PBEsol run on TaIr [Cmcm] finished: volume per atom = 16.1 Å³/atom [experiment: TaIr (Pmma): volume = 15.47 Å³/atom (diffraction)]
MACE-MPA-0 (machine-learned potential) run on V4IrNi3 [R-3m], at 3 GPa finished: volume per atom = 12.7 Å³/atom
BEEF-vdW run on Rb2SnH5F [I4mm] finished: volume per atom = 19.3 Å³/atom
HSE06 run on BaAu2SiSe4 [I222] finished: volume per atom = 28.2 Å³/atom
r2SCAN run on LaPt12B6 [R-3m] finished: volume per atom = 14.7 Å³/atom
PBEsol run on L12 Au3Cu, +1% biaxial strain in the (110) plane finished: volume per atom = 16.1 Å³/atom [experiment: unstrained Au3Cu (Pm-3m): volume = 17.07 Å³/atom (diffraction)]
rVV10 run on Ne [Fm-3m] (remark: doubtful: two programs disagree under rVV10) finished: volume per atom = 18.5 Å³/atom
r²SCAN+D3(BJ) run on C20H16Cl4Cu4As4 [P-1] finished: volume per atom = 12.7 Å³/atom
PET-OMAD-S (machine-learned potential) run on Zr5Tl [Cmmm], +0.8% biaxial strain in the (010) plane finished: volume per atom = 22.1 Å³/atom
r2SCAN run on HfZrPt2Pd4 [P4/mmm], +1.6% biaxial strain in the (110) plane finished: volume per atom = 16.2 Å³/atom
rev-vdW-DF2 run on GaSCl [R3m] finished: volume per atom = 23.4 Å³/atom
rev-vdW-DF2 run on SnGeS3 [P-31m] finished: volume per atom = 23.0 Å³/atom [experiment: SnGeS3 (P21/c): volume = 24.47 Å³/atom (diffraction)]
r2SCAN run on LiAgCrO4 [I-4], +2.4% uniaxial strain along [001] finished: volume per atom = 14.5 Å³/atom
PET-OMAD-S (machine-learned potential) run on Rh4Ni3PtGe4 [P-43m], at 6 GPa finished: volume per atom = 14.1 Å³/atom
r2SCAN run on ZrAuF6 [Fm-3m] finished: volume per atom = 19.3 Å³/atom
PBEsol run on IrNi3Ti6Al2 [P3m1] finished: volume per atom = 14.1 Å³/atom
PET-OMat-S (machine-learned potential) run on NbV2P [Cmcm], -1% biaxial strain in the (001) plane finished: volume per atom = 14.1 Å³/atom
r2SCAN run on Ca2TiSnPN3 [Pm], +1.2% biaxial strain in the (001) plane finished: volume per atom = 15.2 Å³/atom
PBEsol run on Pr2HfN2S2 [I4/mmm] finished: volume per atom = 17.5 Å³/atom
PBEsol run on Hf3W [Immm] finished: volume per atom = 19.8 Å³/atom
PBEsol run on Mg4CdSnS6 [P2/m] finished: volume per atom = 18.9 Å³/atom
r2SCAN run on Ti5Al2C3 MAX phase, +1% uniaxial strain along [11-20] finished: volume per atom = 13.2 Å³/atom
HSE06 run on MgZrFeGe2 [C2/m] finished: volume per atom = 16.5 Å³/atom
r2SCAN run on MgMnCoPt [P-42m], +2% biaxial strain in the (100) plane finished: volume per atom = 14.4 Å³/atom